Simulation summary

- Hf(SeO3)2 (R-3): r2SCAN meta-GGA electronic contribution to the dielectric constant from r2SCAN 3.30
- monoclinic TbInF$_{4}$ (Cm, no. 8): r2SCAN meta-GGA electronic contribution to the dielectric constant from r2SCAN 3.24
- orthorhombic K$_{2}$NaSbSeS$_{3}$ (Cmc2$_{1}$, no. 36): r2SCAN meta-GGA electronic contribution to the dielectric constant from r2SCAN 4.14
- anticotunnite Li$_{2}$O: r2SCAN meta-GGA electronic contribution to the dielectric constant from r2SCAN 2.87 [lab value: Li2O (Fm-3m): electronic permittivity 2.68 (infrared reflectivity)]